Calculated properties

Ti7CN6 [R-3m], -3.6% uniaxial strain along [1-100]
functional: PBEsol
density of states within about 0.4 eV of the Fermi level: 0.366 states/eV per atom
energy relative to the unstrained cell: 18.91 meV/atom
uniaxial stress, positive in tension: -17.95 GPa

orthorhombic IrSi, at 10 GPa
functional: r2SCAN
density of states within about 0.2 eV of the Fermi level: 0.323 states/eV per atom
melting point: 2196 K
observed: IrSi (Pnma) at ambient pressure: melting point = 1980 K

4H-SnS₂
functional: PET-OMAD-S+D3(BJ) (machine-learned potential)
shear modulus (Hill average): 27.44 GPa
Young's modulus (Hill average): 68.20 GPa
energy relative to the Fd-3m structure: -6.95 meV/atom

Sn₂Au₃Co₃ [P-6m2, hexagonal], -1.5% biaxial strain parallel to (0001)
functional: PBEsol
net moment: 0.38 μB per atom

InAgCl₄ [C2/m, monoclinic], +0.75% biaxial strain parallel to (100)
functional: LDA
volume: 23.4 Å³ per atom

Ti₂TaBa₃O₉ [P4/mmm, tetragonal]
functional: PBE
remark: doubtful
net moment: 0.04 μB per atom

TiRuO4 [Pmn21]
functional: PBE
remark: doubtful: it includes the strain energy of another functional's geometry
energy of formation: -1.99 eV per atom

Fe₃InO₆ [R3, rhombohedral]
functional: PBEsol
energy of formation: -1.31 eV per atom

Co₃Nb [Pm-3m, cubic], in the unit cell of NbIr₃
functional: PBEsol
remark: without LO-TO splitting
top optical phonon: 116 cm⁻¹

AgRb₂Sb [Cmcm, orthorhombic], -0.8% biaxial strain parallel to (100)
functional: PBEsol
longest distance from Ag to its first shell of neighbours: 2.670 Å
strain normal to the (100) plane: 0.375 %

K2NiF4-type SnSr₂O₄ [I4/mmm, tetragonal], -1% biaxial strain parallel to (100)
functional: PBE+D3
hole mass (harmonic mean over directions): 1.335 m_e

TlCsCl₃ [Fm-3m, cubic]
functional: PBE
calculated smallest direct gap: 1.579 eV

Cr₄CdO₇ [C2/c, monoclinic]
functional: PBE+U
volume: 14.3 Å³ per atom

inverse perovskite PbBa₃O
functional: MACE-MPA-0 (machine-learned potential)
volume: 33.9 Å³ per atom
observed: volume = 32.54 Å³/atom (diffraction)

macedonite (TiPbO₃)
functional: HSE06
calculated smallest direct gap: 3.755 eV

Na₃AsSe₃ [P2₁3, cubic], +2.4% biaxial strain parallel to (001)
functional: PBEsol
volume: 25.1 Å³ per atom